{"formula": "monoclinic TiNbPt10", "sg": "#12", "xc": "PBEsol", "E_form [eV per atom]": -0.6}
{"formula": "trigonal Rh2Cd3", "sg": "#164", "xc": "MACE-MPA-0 (machine-learned potential)", "E_form [eV per atom]": 0.0}
{"formula": "trigonal ZnRhF6", "sg": "#143", "xc": "LDA", "remark": "doubtful: it includes the strain energy of another functional's geometry", "E_form [eV per atom]": -2.1}
{"formula": "cubic Cu3BiTe4", "sg": "#215", "xc": "SOGGA", "E_form [eV per atom]": 0.0}
{"formula": "Cu3NbO4", "sg": "I-42m", "xc": "RPA@r²SCAN", "E_form [eV per atom]": -1.3}
{"formula": "Zn2PtSn", "sg": "Cmc21", "xc": "MACE-MPA-0 (machine-learned potential)", "E_form [eV per atom]": -0.3}
{"formula": "Mn2Fe3Sn3", "sg": "Pmmm", "xc": "PBEsol", "E_form [eV per atom]": 0.2}
{"formula": "tetragonal TiMnSb", "sg": "#129", "xc": "SevenNet-l3i5 (machine-learned potential)", "E_form [eV per atom]": -0.4}
{"formula": "tetragonal CoPt2Ni9", "sg": "#123", "xc": "PBEsol", "E_form [eV per atom]": 0.0}
{"formula": "Cu2GeS3", "sg": "Cm", "xc": "PBEsol", "E_form [eV per atom]": -0.3, "experiment": "Cu2GeS3 (Cc): formation enthalpy -213.7 kJ/mol (298 K, EMF with Cu4RbCl3I2 solid electrolyte)"}
{"formula": "tetragonal Y2Zn2In", "sg": "#127", "xc": "HSE06", "remark": "doubtful: it includes the strain energy of another functional's geometry", "E_form [eV per atom]": -0.5}
{"formula": "tetragonal Fe4PtMn4", "sg": "#139", "xc": "mBEEF", "remark": "doubtful: it includes the strain energy of another functional's geometry", "E_form [eV per atom]": 0.1}
{"formula": "Ruddlesden-Popper Sr2TiO4", "sg": "I4/mmm", "xc": "RPA@r²SCAN", "remark": "doubtful: it includes the strain energy of another functional's geometry", "E_form [eV per atom]": -3.3, "experiment": "formation enthalpy -2287.8 kJ/mol, or -3.3874 eV/atom (tetragonal, 298 K)"}
{"formula": "trigonal PdNi6Sn4", "sg": "#156", "xc": "PET-OMat-S (machine-learned potential)", "E_form [eV per atom]": -0.2}
{"formula": "orthorhombic NiCu5Sn2", "sg": "#25", "xc": "PBEsol", "E_form [eV per atom]": -0.1}
{"formula": "trigonal Nb3CrAl2Si2", "sg": "#156", "xc": "MS0", "E_form [eV per atom]": 0.1}
{"formula": "orthorhombic Ni2Te", "sg": "#63", "xc": "r²SCAN-L", "remark": "doubtful: it includes the strain energy of another functional's geometry", "E_form [eV per atom]": -0.1}
{"formula": "monoclinic Sr2MgAl3", "sg": "#8", "xc": "PBEsol", "E_form [eV per atom]": -0.2}
{"formula": "Mn3CoAl4", "sg": "P4/mmm", "xc": "r2SCAN", "E_form [eV per atom]": -0.4}
{"formula": "tetragonal Rb3OsS4", "sg": "#139", "xc": "HSE06", "remark": "doubtful: it includes the strain energy of another functional's geometry", "E_form [eV per atom]": -0.5}
{"formula": "hexagonal Hf4InC2As", "sg": "#187", "xc": "LDA", "E_form [eV per atom]": -0.9}
{"formula": "LaSiO", "sg": "R-3m", "xc": "MACE-MPA-0 (machine-learned potential)", "E_form [eV per atom]": -2.2}
{"formula": "cubic CsMgF3 (caesium magnesium fluoride)", "sg": "#221", "case": "input structure in space group P4/mbm", "xc": "RPA@r²SCAN", "E_form [eV per atom]": -3.5}
{"formula": "BaCaTiSe4", "sg": "P21/m", "xc": "LDA", "remark": "doubtful: it includes the strain energy of another functional's geometry", "E_form [eV per atom]": -1.6}